DFT results

ScAlN2 (Pmc21); PBEsol; cell volume per atom 11.7 Å³/atom
Se3S5 (P1); r²SCAN+D3(BJ); cell volume per atom 26.2 Å³/atom
Y4AuAl3 (P4/mmm); PBEsol; cell volume per atom 22.7 Å³/atom
titanium monotelluride (P4/nmm); rVV10; cell volume per atom 23.5 Å³/atom [experiment: TiTe (P63/mmc): volume = 20.34 Å³/atom (diffraction)]
TaW2Mo2 (R-3m); PET-OMat-S (machine-learned potential); cell volume per atom 16.4 Å³/atom
CaTaNO2 (Pmc2_1); r2SCAN; cell volume per atom 12.6 Å³/atom
Sc2Cu2Zn3 (C2/m); r2SCAN; cell volume per atom 15.7 Å³/atom
scandium zinc tin silicide (Sc3Zn4SnSi) (P-6); WC; cell volume per atom 17.1 Å³/atom
intermetallic VW3Ir4 (Imm2); PBEsol; cell volume per atom 14.6 Å³/atom
HfTiZr2S8 (C2); r²SCAN+D3(BJ); cell volume per atom 21.7 Å³/atom
Bi4TeSe3S2 (Cm); HSE06+D3; cell volume per atom 29.0 Å³/atom
Co3Si (Pm-3m); MACE-MPA-0 (machine-learned potential); cell volume per atom 10.5 Å³/atom
intermetallic Cu3Al4 (R-3m); r2SCAN; cell volume per atom 13.7 Å³/atom
intermetallic Ti2WNi (Cmmm); HSE06 (remark: doubtful: the cells may be in different spin or electronic states, so their differences needn't come from the stated change); cell volume per atom 14.7 Å³/atom
intermetallic Nb5Cu (P2/m); HISS+SOC; cell volume per atom 16.9 Å³/atom
intermetallic Ca5Pb3 (P6_3/mcm); r2SCAN; cell volume per atom 33.2 Å³/atom
magnesium zinc tin selenide (MgZn2SnSe4) (I-42m); r2SCAN; cell volume per atom 26.9 Å³/atom
actinium (Fm-3m); r2SCAN; cell volume per atom 46.1 Å³/atom
Nb6Mo5Ti (Immm); MACE-MPA-0 (machine-learned potential); cell volume per atom 16.9 Å³/atom
NdCuAl3 (I4mm); MACE-MPA-0 (machine-learned potential); cell volume per atom 19.1 Å³/atom
ordered Mg0.5Cd0.5S (Pmmn); PET-OMat-S (machine-learned potential); cell volume per atom 19.4 Å³/atom
intermetallic Zr3NbTa2Au4 (Amm2); PBEsol; cell volume per atom 18.5 Å³/atom
nickel zinc oxide (Ni3ZnO7) (R-3); GAM; cell volume per atom 10.9 Å³/atom
Nb12Al5SiC6 (P-62m); PBEsol; cell volume per atom 14.1 Å³/atom